Computed values

CaCu5-type SrCu5 in P6/mmm; DFT (PBEsol); mass per unit volume 7.291 g/cm³; mean nearest-neighbour distance 2.573 Å; lattice parameter a 5.169 Å; cell length c 3.990 Å; average distance from the Cu site to the atoms in its nearest-neighbour shell 2.522 Å [lab value: a = 5.261, c = 4.058 Å (diffraction)]
Fe$_5$Co$_3$Ni$_2$ in Cmmm, No. 65; EAM (force field); bulk elastic modulus 141 GPa
La$_2$PtSi$_6$ in Amm2, No. 38, ε$_{biax}$ = -2.4% in the (001) plane; DFT (PBEsol); mean atomic volume 19 Å3/atom
rock-salt NaCl in Fm-3m; DFT (PBE); m$_h$* (harmonic average over directions) 1.367 mₑ
SnCu in R$\bar{3}$m, No. 166; DFT (PBEsol); mass per unit volume 8.322 g/cm³; mean nearest-neighbour distance 2.730 Å; lattice parameter a 3.258 Å; cell length c 11.87 Å; ⟨d⟩ from the Sn site to its 12 NNs 2.994 Å
Y$_5$N$_3$P$_2$ in R$\bar{3}$m, No. 166, in the Sc$_5$N$_3$P$_2$ lattice; DFT (PBE); electronic DOS in a window of about ±0.2 eV centered on the Fermi energy 0.225 states/eV per atom
ZrTiSe$_4$ in I$\bar{4}$m2, No. 119, +3% axial strain in the [100] direction; DFT (PBEsol) (remark: doubtful); electronic DOS in a window of about ±0.2 eV centered on the Fermi energy 0.223 states/eV per atom
SnGe in P6$_3$/mmc, No. 194; LDA+SOC (remark: doubtful: it includes the strain energy of another functional's geometry); total energy with respect to the P2/c structure 52.08 meV atom⁻¹
AgAu2 in Immm, -1.5% biaxial strain in the (001) plane; DFT (PBEsol); longest Au–neighbour distance in the first coordination sphere 2.947 Å; out-of-plane strain normal to (001) 2.000 %
RbN$_2$ in I4/mmm, No. 139; PET-OMat-S (machine-learned potential) (remark: without LO-TO splitting); highest-frequency Γ mode without LO–TO splitting 1944 cm^-1
GeCO$_4$ in Cc, No. 9; HSE06@PBE; theoretical band-gap energy 5.5 eV
Fe9CoPd2 in P4/mmm, -0.75% biaxial strain in the (001) plane; DFT (PBEsol); electronic DOS in a window of about ±0.4 eV centered on the Fermi energy 0.874 states/eV per atom; spin polarization around the Fermi energy -40.86 %; largest single-site spin moment (m$_{max}$) 2.803 μB; energy relative to the unstrained structure 0.615 meV atom⁻¹; average in-plane stress (σ$_{xx}$ + σ$_{yy}$)/2 (tensile > 0) -0.979 GPa
Ru3Pt in Pmm2, +1.6% uniaxial strain along [010]; DFT (PBEsol); lattice parameter a 2.703 Å; b 4.372 Å; cell length c 4.680 Å; mass per unit volume 14.96 g/cm³; mean nearest-neighbour distance 2.670 Å; min. Ru–1NN distance 2.663 Å
TaNbN$_2$ in Imm2, No. 44; PET-OMAD-S (machine-learned potential); mean atomic volume 11 Å3/atom
antifluorite potassium hexachloroplatinate(IV) in #225; DFT (PBEsol); mean electronic dielectric constant ε$_∞$ 3.443; static refractive index n(0) averaged over directions 1.855; extraordinary minus ordinary refractive index 0.000 [lab value: refractive index 1.827 (at 589 nm)]
Cs$_2$HfCl$_3$I$_3$ in R3m, No. 160; SevenNet-l3i5+D3(BJ) (machine-learned potential); G$_{Hill}$ 4.66 GPa; Young's modulus (Voigt–Reuss–Hill average) 12.31 GPa; elastic stiffness constant C$_{11}$ 18.55 GPa; elastic stiffness constant C$_{12}$ 8.38 GPa; elastic stiffness constant C$_{13}$ 7.35 GPa; elastic stiffness constant C$_{33}$ 19.83 GPa